Formula	Symmetry	System	Functional	Calculated minimum direct band gap [eV]	experiment
zinc-blende AlAs	F-43m	+2.25% uniaxial strain along [111]	HSE06	2.643	unstrained AlAs (F-43m): smallest direct gap = 3.0 eV (300 K)
rock-salt calcium selenide	Fm-3m, #225	under uniaxial strain of +3% in the [001] direction	WC	2.810	unstrained CaSe (NaCl type, Fm-3m): smallest direct gap = 4.9 eV (single crystal, 2 K, direct gap at X point)
ZrO2	P42/nmc	+3% uniaxial strain along [110], other dimensions held	LDA	3.704	ZrO2 (tetragonal, P42/nmc): smallest direct gap = 5.87 eV (film, nanostructure, 5 nm layers in Al2O3 nanolaminate, Al2O3 absorption subtracted, optical transmission and reflection)
wurtzite CdTe	P63mc	-	r2SCAN+D3(BJ)	1.300	CdTe (P63mc): band gap = 1.47 eV (film, UV-Vis absorption)
zinc selenide	-	biaxial ε∥ = +0.75%, (001) plane	HSE06@PBE	2.300	unstrained ZnSe (F-43m): band gap = 2.6 eV (300 K)
antifluorite potassium telluride	-	biaxial ε∥ = -2%, (001) plane	GW (G₀W₀@PBEsol)	3.768	-
rock-salt magnesium telluride	-	-	WC	2.266	MgTe (zincblende, F-43m): band gap = 3.4 eV (direct, low temperature)
Ga2AlP2N	Cm	-	HSE06@PBE	1.279	-
wurtzite zinc sulfide	P6_3mc, #186	P = 10 GPa	PBEsol	2.607	ZnS (2H, P63mc) at ambient pressure: band gap = 3.91 eV (2 K, gap at Gamma)
zinc telluride	-	P = 3 GPa	PBEsol	1.509	ZnTe (zinc blende, F-43m) at ambient pressure: band gap = 2.25 eV
aluminum nitride	-	under uniaxial strain of +2.4% in the [1-100] direction	GW (G₀W₀@PBE)	5.736	unstrained AlN (wurtzite, P63mc): band gap = 6.0 eV (300 K)
cubic diamond (carbon)	-	-	GW (G₀W₀@PBE)	7.371	smallest direct gap = 7.4 eV (diamond, 298 K)
tetragonal Li2GeN2	I4/mmm, #139	-	PBE	2.360	-
Cd2SSe	P-4m2	+1% uniaxial strain along [001]	HSE06@PBE	1.612	-
rock-salt BaTe	Fm-3m	at 1 GPa	GW (G₀W₀@PBE)	2.767	-
BN	F-43m	-4.5% biaxial strain in the (001) plane	HSE06@PBE	10.61	BN (hexagonal (layered), P63/mmc): smallest direct gap = 6.42 eV (film, 300 K, photocurrent excitation spectroscopy)